Calculated properties

[the learned potential PET-MAD, at its own relaxed structure and not DFT's] Pt3Sb2 (platinum antimonide) in Ibam: MLIP-relaxed volume = 19.44 A^3/atom, ML-potential energy of formation for structures optimised with the same potential = -0.362 eV per atom, energy relative to competing phases from a machine-learning potential at its own optimized geometries = 40 meV atom⁻¹
[the learned potential PET-MAD, at its own relaxed structure and not DFT's] ZnPdIrS4 in Imma: MLIP-relaxed volume = 18.09 A^3/atom, ML-potential energy of formation for structures optimised with the same potential = -0.520 eV per atom, energy relative to competing phases from a machine-learning potential at its own optimized geometries = 117 meV atom⁻¹
[the learned potential PET-MAD, at its own relaxed structure and not DFT's] Sr3Y2Se8 (strontium yttrium selenide) in P-1: MLIP-relaxed volume = 33.20 A^3/atom, ML-potential energy of formation for structures optimised with the same potential = -1.863 eV per atom, energy relative to competing phases from a machine-learning potential at its own optimized geometries = 107 meV atom⁻¹
[the learned potential PET-MAD, at its own relaxed structure and not DFT's] CaN2 in I4/mmm: MLIP-relaxed volume = 12.79 A^3/atom, ML-potential energy of formation for structures optimised with the same potential = -0.627 eV per atom, energy relative to competing phases from a machine-learning potential at its own optimized geometries = 8 meV atom⁻¹
[the learned potential PET-MAD, at its own relaxed structure and not DFT's] TiAgZnSn2 in Pmma: MLIP-relaxed volume = 20.34 A^3/atom, ML-potential energy of formation for structures optimised with the same potential = -0.031 eV per atom, energy relative to competing phases from a machine-learning potential at its own optimized geometries = 149 meV atom⁻¹
[the learned potential PET-OMATPES, at its own relaxed structure and not DFT's] gamma-CrHO2 in Cmc21: MLIP-relaxed volume = 8.84 A^3/atom, ML-potential energy of formation for structures optimised with the same potential = -1.959 eV per atom, energy relative to competing phases from a machine-learning potential at its own optimized geometries = 13 meV atom⁻¹ [measured: Cr2O3(H2O) (phase not stated): formation enthalpy -358 kcal/mol, or -1.94 eV/atom (298 K); CrHO2 (Pmn21): volume 7.82 Å³/atom (diffraction)]
[the learned potential PET-MAD, at its own relaxed structure and not DFT's] Y3Pt5Si in Imma: MLIP-relaxed volume = 18.94 A^3/atom, ML-potential energy of formation for structures optimised with the same potential = -1.283 eV per atom, energy relative to competing phases from a machine-learning potential at its own optimized geometries = -9 meV atom⁻¹
[the learned potential PET-OMATPES, at its own relaxed structure and not DFT's] Mn3Al5 in P4/mmm: MLIP-relaxed volume = 14.27 A^3/atom, ML-potential energy of formation for structures optimised with the same potential = -0.257 eV per atom, energy relative to competing phases from a machine-learning potential at its own optimized geometries = 59 meV atom⁻¹
[the learned potential PET-MAD, at its own relaxed structure and not DFT's] Cu2TaO4 in P2: MLIP-relaxed volume = 13.29 A^3/atom, ML-potential energy of formation for structures optimised with the same potential = -1.697 eV per atom, energy relative to competing phases from a machine-learning potential at its own optimized geometries = 161 meV atom⁻¹
[the learned potential PET-MAD, at its own relaxed structure and not DFT's] NbN2 (niobium nitride) in Cmc21: MLIP-relaxed volume = 12.28 A^3/atom, ML-potential energy of formation for structures optimised with the same potential = -0.702 eV per atom, energy relative to competing phases from a machine-learning potential at its own optimized geometries = 263 meV atom⁻¹
[the learned potential PET-MAD, at its own relaxed structure and not DFT's] As6Ge2NbTa in C2: MLIP-relaxed volume = 21.05 A^3/atom, ML-potential energy of formation for structures optimised with the same potential = -0.124 eV per atom, energy relative to competing phases from a machine-learning potential at its own optimized geometries = 236 meV atom⁻¹
[the learned potential PET-MAD, at its own relaxed structure and not DFT's] Sr2ZrSe4 (strontium zirconium selenide) in Cmmm: MLIP-relaxed volume = 32.22 A^3/atom, ML-potential energy of formation for structures optimised with the same potential = -2.002 eV per atom, energy relative to competing phases from a machine-learning potential at its own optimized geometries = 43 meV atom⁻¹
[the learned potential PET-MAD, at its own relaxed structure and not DFT's] S2Si in Cmmm: MLIP-relaxed volume = 24.38 A^3/atom, ML-potential energy of formation for structures optimised with the same potential = -0.712 eV per atom, energy relative to competing phases from a machine-learning potential at its own optimized geometries = 47 meV atom⁻¹ [measured: S2Si (I-42d): volume 21.34 Å³/atom (diffraction); S2Si (Ibam): formation enthalpy -250 kJ/mol (298 K, thermochemical tables)]
[the learned potential PET-MAD, at its own relaxed structure and not DFT's] BaZnO2 (barium zinc oxide) in Pna21: MLIP-relaxed volume = 17.01 A^3/atom, ML-potential energy of formation for structures optimised with the same potential = -2.213 eV per atom, energy relative to competing phases from a machine-learning potential at its own optimized geometries = 81 meV atom⁻¹ [measured: BaZnO2 (P3121): volume 17.00 Å³/atom (diffraction)]
[the learned potential PET-MAD, at its own relaxed structure and not DFT's] Cu3Si (copper silicide) in Pmmn: MLIP-relaxed volume = 11.60 A^3/atom, ML-potential energy of formation for structures optimised with the same potential = -0.077 eV per atom, energy relative to competing phases from a machine-learning potential at its own optimized geometries = 1 meV atom⁻¹ [measured: Cu3Si (phase not stated): formation enthalpy -13.6 kJ/mol, or -0.0352 eV/atom]
[the learned potential PET-OMATPES, at its own relaxed structure and not DFT's] CCuNbO5 in C2/c: MLIP-relaxed volume = 10.96 A^3/atom, ML-potential energy of formation for structures optimised with the same potential = -1.713 eV per atom, energy relative to competing phases from a machine-learning potential at its own optimized geometries = 52 meV atom⁻¹
[the learned potential PET-MAD, at its own relaxed structure and not DFT's] Pt3P4 (platinum phosphide) in P21/c: MLIP-relaxed volume = 16.66 A^3/atom, ML-potential energy of formation for structures optimised with the same potential = -0.265 eV per atom, energy relative to competing phases from a machine-learning potential at its own optimized geometries = 438 meV atom⁻¹
[the learned potential PET-OMATPES, at its own relaxed structure and not DFT's] CuTaWO7 (copper tantalum tungsten oxide) in P-1: MLIP-relaxed volume = 11.17 A^3/atom, ML-potential energy of formation for structures optimised with the same potential = -2.060 eV per atom, energy relative to competing phases from a machine-learning potential at its own optimized geometries = 69 meV atom⁻¹
[the learned potential PET-MAD, at its own relaxed structure and not DFT's] GaNbO2 (gallium niobium oxide) in C2/m: MLIP-relaxed volume = 14.67 A^3/atom, ML-potential energy of formation for structures optimised with the same potential = -1.909 eV per atom, energy relative to competing phases from a machine-learning potential at its own optimized geometries = 189 meV atom⁻¹
[the learned potential PET-MAD, at its own relaxed structure and not DFT's] Au2Ga intermetallic in P-62m: MLIP-relaxed volume = 17.20 A^3/atom, ML-potential energy of formation for structures optimised with the same potential = -0.086 eV per atom, energy relative to competing phases from a machine-learning potential at its own optimized geometries = 64 meV atom⁻¹ [measured: Au2Ga (Cmc21): volume 16.81 Å³/atom (diffraction)]
[the learned potential PET-MAD, at its own relaxed structure and not DFT's] Cu4P (copper phosphide) in Cmmm: MLIP-relaxed volume = 12.67 A^3/atom, ML-potential energy of formation for structures optimised with the same potential = -0.008 eV per atom, energy relative to competing phases from a machine-learning potential at its own optimized geometries = 54 meV atom⁻¹
[the learned potential PET-MAD, at its own relaxed structure and not DFT's] Y6CdO10 (yttrium cadmium oxide) in R3: MLIP-relaxed volume = 15.44 A^3/atom, ML-potential energy of formation for structures optimised with the same potential = -3.448 eV per atom, energy relative to competing phases from a machine-learning potential at its own optimized geometries = 138 meV atom⁻¹
[the learned potential PET-MAD, at its own relaxed structure and not DFT's] Ru2O4S in P-1: MLIP-relaxed volume = 11.96 A^3/atom, ML-potential energy of formation for structures optimised with the same potential = -0.873 eV per atom, energy relative to competing phases from a machine-learning potential at its own optimized geometries = 236 meV atom⁻¹
[the learned potential PET-MAD, at its own relaxed structure and not DFT's] O6SiSr2Ti in P1: MLIP-relaxed volume = 12.55 A^3/atom, ML-potential energy of formation for structures optimised with the same potential = -3.277 eV per atom, energy relative to competing phases from a machine-learning potential at its own optimized geometries = 102 meV atom⁻¹